Computed values

triclinic As5Cd2GaSSi2Zn in #1; HSEsol; volume per atom 22.6 Å^3/atom
monoclinic NiO8P2V in #11; r²SCAN+U; volume per atom 11.1 Å^3/atom
monoclinic K12Pr10S20Se3 in #3; r²SCAN+rVV10; volume per atom 28.2 Å^3/atom
cubic AgSc2Tc in #225; r²SCAN; volume per atom 18.0 Å^3/atom
rhombohedral Ca3Li4O5 in #166; r²SCAN; volume per atom 11.0 Å^3/atom
LiZnSi3N5 in P21; HSE; volume per atom 9.9 Å^3/atom
orthorhombic Cd2HgS2Se in #44; r²SCAN+rVV10; volume per atom 26.3 Å^3/atom
cubic Mg3S4V in #221; r²SCAN+rVV10; volume per atom 17.2 Å^3/atom
monoclinic AsBeCaP in #11; r²SCAN; volume per atom 18.5 Å^3/atom
orthorhombic CaDy2N6Ta2W in #63; r²SCAN; volume per atom 11.8 Å^3/atom
tetragonal silver orthothiophosphate (Ag3PS4) in #121; r²SCAN; volume per atom 21.7 Å^3/atom; vs measured: Ag3PS4 (Pmn21): volume 21.32 Å³/atom (diffraction)
triclinic Ga11NO15 in #1; HSE; volume per atom 10.3 Å^3/atom
orthorhombic CdCs3GaO4 in #19; HSE; volume per atom 22.8 Å^3/atom
cubic FeMn2V in #225; OFR2; volume per atom 11.3 Å^3/atom
tetragonal AlCuHgS4Zn in #82; r²SCAN+rVV10; volume per atom 20.1 Å^3/atom
triclinic F6Na2O16SiW4Zn4 in #2; r²SCANh; volume per atom 11.4 Å^3/atom
tetragonal Mn2N4WZn in #121; HSE; volume per atom 12.7 Å^3/atom
MgFeAlO4 in Imma; r²SCAN+U; volume per atom 9.9 Å^3/atom
monoclinic Ac2Be2O5 in #15; r²SCAN; volume per atom 12.3 Å^3/atom
triclinic CeHf3O8 in #2; HSE; volume per atom 12.2 Å^3/atom
SrLaAl3O7 in Cmm2; r²SCAN; volume per atom 13.6 Å^3/atom
Sm3Bi7 in Immm; r²SCAN+rVV10; volume per atom 31.1 Å^3/atom
tetragonal Be3Te4Zn in #121; r²SCAN; volume per atom 24.0 Å^3/atom
tetragonal AuLa5Te4 in #139; r²SCAN; volume per atom 33.5 Å^3/atom
LiBa2InTe3 in P3m1; r²SCAN+rVV10; volume per atom 38.4 Å^3/atom
Na7SrMgPd in P4mm; r²SCAN; volume per atom 33.2 Å^3/atom
orthorhombic GeSnTe2 in #26; r²SCAN+rVV10; volume per atom 30.2 Å^3/atom
orthorhombic B8Be2MgSc in #38; r²SCAN; volume per atom 8.4 Å^3/atom
monoclinic N6Y2Zr3 in #12; r²SCAN; volume per atom 14.1 Å^3/atom
Pt7I8Br6 in Cmce; r²SCAN; volume per atom 34.4 Å^3/atom
orthorhombic Al5CuTaW in #25; r²SCAN; volume per atom 14.9 Å^3/atom
orthorhombic Rh5Si3 in #55; GGA-PBEsol; volume per atom 13.0 Å^3/atom